Simulation summary

Pt₃CuNi₄ (Pmm2); GGA-PBEsol; calculated energy band gap: 0.00 eV
trirutile-type MgBi₂O₆, +3% [110] uniaxial strain, lateral dimensions fixed; rSCAN; calculated energy band gap: 0.00 eV; vs measured: unstrained MgBi2O6 (P42/mnm): band gap 1.8 eV (powder, optical band gap)
Ga₄Al₃As₇ (P1); mBJ; calculated energy band gap: 2.03 eV
Mn₂SnGe (I4mm), +2% equibiaxial strain in (001); r²SCAN; calculated energy band gap: 0.00 eV
CsCl-type YbIn; r²SCAN; calculated energy band gap: 0.00 eV
RhCu₃Pd₂ (P4/mmm); PBEsol+DMFT; calculated energy band gap: 0.00 eV
C10O10Tc2 (C2/c); vdW-DF2; calculated energy band gap: 2.73 eV
VInSbF₆ (P3), ↑↑↓ spin order; LDA; calculated energy band gap: 0.51 eV
HfAl₂F₈ (C2/m), +2% equibiaxial strain in (010); GW (G₀W₀@HSE06); calculated energy band gap: 6.67 eV
CdS (R3m), under uniaxial strain of -3% in the [11̄00] direction; r²SCAN+rVV10; calculated energy band gap: 1.45 eV; vs measured: unstrained CdS (phase not stated): band gap 2.4 eV (direct, bulk)
Cs₆TeSO₈F₂ (F4̄3m), +3% biaxial strain in (111), no Poisson relaxation; r²SCAN; calculated energy band gap: 2.80 eV
WGaBr6 (F-43m); HSE06; calculated energy band gap: 0.00 eV
Hf₄NbN₄ (I4/m), 5 GPa; r²SCAN; calculated energy band gap: 0.00 eV
MnS₂ (P3̄m1), +3.6% equibiaxial strain in (0001); rev-vdW-DF2; calculated energy band gap: 0.00 eV; vs measured: unstrained MnS2 (Pa-3): band gap 2.0 eV (approximate value quoted from Zhou et al.)
AgSnCl₃ (P1); evGW0@r²SCAN; calculated energy band gap: 4.77 eV
Rh₄Fe (R3̄m); GGA-PBEsol; calculated energy band gap: 0.00 eV
TiCo₂IrSi₅ (P3m1), +1% biaxial strain in (0001), no Poisson relaxation; MS-PBEl; calculated energy band gap: 0.00 eV
rhombohedral YOCl; r²SCAN+D3(BJ); calculated energy band gap: 4.79 eV
HfPbO₄ (Cmmm); HSE06; calculated energy band gap: 2.63 eV
Nb₄MoGa (P4/mcc); LDA; calculated energy band gap: 0.00 eV
Sn3WN6 (Cmc21); HSE06; calculated energy band gap: 1.65 eV
CO₂ (Pa3̄), 4 GPa; HLE17; calculated energy band gap: 8.37 eV
CsRbK₂Ca₄Sb₄ (I4mm); HSE06; calculated energy band gap: 2.08 eV
TiB (Pnma), under uniaxial strain of +3% in the [100] direction; HSE06; calculated energy band gap: 0.00 eV; vs measured: unstrained TiB (Pnma): band gap 0 eV (a metal, no gap)